First-principles data

At the HSE06@PBE level, the (001) surface plane of α-cristobalite SiO$_2$ (7.0 Å film) shows a theoretical band-gap energy of 5.48 eV. Experiment gives bulk SiO2 (phase not stated) a band gap of 9.0 eV (indirect).
At the r2SCAN+rVV10 level, rhombohedral CoNiTi$_2$O$_6$ in R3, No. 146 (remark: not the ground state; doubtful: it includes the strain energy of another functional's geometry) shows a mixing energy relative to NiTiO$_3$ and CoTiO$_3$ in the R-3 structure of 3.230 meV per atom.
At the r2SCAN+rVV10 level, the neutral V$_{Al}$ defect (next to 1 As and 3 Sb) in trigonal ordered AlAs$_{0.5}$Sb$_{0.5}$ in P3m1, No. 156 (36-atom cell, from the pure elements) (remark: doubtful: it includes the strain energy of another functional's geometry) shows an energy of formation of 2.50 eV.
At the DFT (PBEsol) level, the (110) surface plane of cubic Ru$_2$FeSn in Fm-3m, No. 225 (8.7 Å film) shows an average nearest-neighbor distance of 2.565 Å, a height difference between the highest and lowest nuclei in the film of 7.078 Å and a minimum atomic pair distance r$_{min}$ of 2.525 Å.
According to DFT (PBE), the (10-10) surface plane of hexagonal TiSiC$_2$ in P6$_3$mc, No. 186 (14.0 Å film) has an electron affinity χ of 4.29 eV.
According to DFT (PBEsol), the (110) surface plane of rock salt HoS (3.9 Å film) has a magnetization M of 1.59 μB per atom.
According to MACE-MPA-0 (machine-learned potential), InScO3 in R3c has a volume of 12.6 Å3/atom.
According to DFT (PBEsol), NaYSeS in Cm has a bulk elastic modulus of 44 GPa.
According to DFT (PBEsol), the (010) surface plane of orthorhombic ordered NbAs$_{0.5}$P$_{0.5}$ in Imm2, No. 44 (5.1 Å film) has an E$_{vac}$ − E$_F$ of 4.45 eV.
At the DFT (PBEsol) level, O substituting for F in rock-salt RbF in Fm-3m (1 in 16) shows a cell parameter a of 5.616 Å, a ⟨d⟩ from the doped site to its 6 NNs of 2.838 Å and a relative change in volume per atom of 0.370 %.
According to DFT (PBE), rhombohedral Zr$_3$Si$_3$N$_8$ in R-3m, No. 166 has a volume of 11.2 Å3/atom.
According to DFT (PBE), the (101) surface of Bi2O2Se in I4/mmm (3.7 Å film) has a surface formation energy of 0.29 J/m^2.
At the DFT (PBE) level, S substituting for N (site 3 of 3) in HfTi4N5 in R-3m (5% S) shows a N(E) within ~0.4 eV of E$_F$ of 0.407 states/eV per atom.
At the rev-vdW-DF2 level, a nanosheet of monoclinic TaMoS$_2$Se$_2$ in Pm, No. 6 (1 layer) shows an E$_{vac}$ − E$_F$ of 5.85 eV.
According to SevenNet-0 (machine-learned potential), Mn substituting for Fe in Ni3Fe in I4/mmm (1 in 8) has a substitution energy E$_{sub}$ of 0.08 eV.
At the r2SCAN meta-GGA level, monoclinic ordered Al$_{0.25}$Ga$_{0.75}$N in Cm, No. 8 shows a theoretical band-gap energy of 2.83 eV. In the lab, Al0.25Ga0.75N (alloy, P63mc) shows a band gap of 3.95 eV (film, 106 nm, 300 K, spectroscopic ellipsometry).
According to DFT (PBEsol), the (11-20) surface plane of trigonal InAlPSb in P3m1, No. 156 (8.5 Å film) has a surface formation energy of 0.31 J/m^2.
According to DFT (PBE), a neutral C vacancy (3-fold site) in GeSi3C3Sn in Pmm2 (32-atom cell, from the pure elements) has an energy of formation of 1.71 eV.
According to HSE06 hybrid DFT, a sheet of HfSSe in P3m1 (1 layer) has a theoretical band-gap energy of 1.45 eV.
At the PBE0 level, the Cl$_{O}$ defect (site 2 of 2) in trigonal BaSr$_2$Ti$_3$O$_9$ in P-3m1, No. 164 (1 in 18) (remark: doubtful) shows a net μ$_{spin}$ per cell of 0.500 Bohr magnetons and a maximum spin magnetic moment on a single atom of 0.120 Bohr magnetons.
At the DFT (PBE) level, the neutral V$_{Ni}$ defect in trigonal Co$_2$NiAl$_3$ in P-3m1, No. 164 (36-atom cell) shows a mean outward relaxation of the nearest neighbours around the defect of -0.099 Å and a maximum change in position of a host atom of 0.099 Å.
At the DFT (PBE) level, the (110) surface plane of orthorhombic ordered TiGa$_{0.5}$Al$_{0.5}$ in Pmmm, No. 47 (4.6 Å film) shows an average nearest-neighbor distance of 2.748 Å, a height difference between the highest and lowest nuclei in the film of 2.477 Å and a minimum atomic pair distance r$_{min}$ of 2.691 Å.
At the DFT (PBEsol) level, the neutral Si$_{i}$ defect in monoclinic GeSi$_{11}$ in Cm, No. 8 (36-atom cell) shows a theoretical E$_{LUMO}$ − E$_{HOMO}$ of 0.000 eV.
According to r2SCAN meta-GGA, the As$_{Si}$ defect in cubic SrSi$_2$ (1 in 16) has a cell parameter a of 6.566 Å, a ⟨d⟩ from the doped site to its 3 NNs of 2.519 Å and a relative change in volume per atom of 1.052 %.
At the DFT (PBEsol) level, the (001) surface plane of orthorhombic Cu$_2$MnSn in Cmcm, No. 63 (8.6 Å film) (remark: doubtful) shows a spin polarization P close to the Fermi level of -15.93 %.
According to DFT-LDA, the neutral V$_{Al}$ defect in cubic LiPtAl$_2$ in Fm-3m, No. 225 (32-atom cell, from the pure elements) (remark: doubtful: it includes the strain energy of another functional's geometry) has an energy of formation of 1.76 eV.
At the WC level, the N$_{O}$ defect (next to 2 Nb) in tetragonal Ba$_2$RuNbO$_6$ in P4/mmm, No. 123 (16.7% N) (remark: doubtful) shows a net μ$_{spin}$ per cell of 1.289 Bohr magnetons and a maximum spin magnetic moment on a single atom of 0.783 Bohr magnetons.
According to DFT (PBEsol), a thin (11-20)-oriented layer of InBP$_2$ (about 7 Å thick (on the ordered crystal's own axes), with As for the outermost P) has an average nearest-neighbor distance of 2.100 Å, a vertical distance between the top and bottom atoms of 6.816 Å and a minimum distance d$_{min}$ from a substitution site to any atom in the rest of the slab of 2.040 Å.
At the DFT (PBEsol) level, orthorhombic NbWGeSi$_3$ in Amm2, No. 38 shows a N(E) within ~0.4 eV of E$_F$ of 0.281 states/eV per atom.
According to r2SCAN meta-GGA, the (100) surface plane of orthorhombic PdNiGeSi in Pmn2$_1$, No. 31 (6.9 Å film) has an E$_{vac}$ − E$_F$ of 4.63 eV.
According to DFT (PBEsol), GaN (under +1% of biaxial strain in the (0001) plane) has a cell parameter a of 3.213 Å and a cell parameter along the c axis of 5.159 Å. As measured, unstrained GaN (hexagonal, P63mc) has a = 3.18, c = 5.166 Å.
At the DFT (PBEsol) level, the Si$_{B}$ defect in orthorhombic AlBN$_2$ in Pmc2$_1$, No. 26 (1 in 8) shows a cell parameter a of 2.861 Å, a cell parameter along the b axis of 5.048 Å, a cell parameter along the c axis of 4.591 Å, a ⟨d⟩ from the doped site to its 4 NNs of 1.811 Å and a relative change in volume per atom of 2.765 %.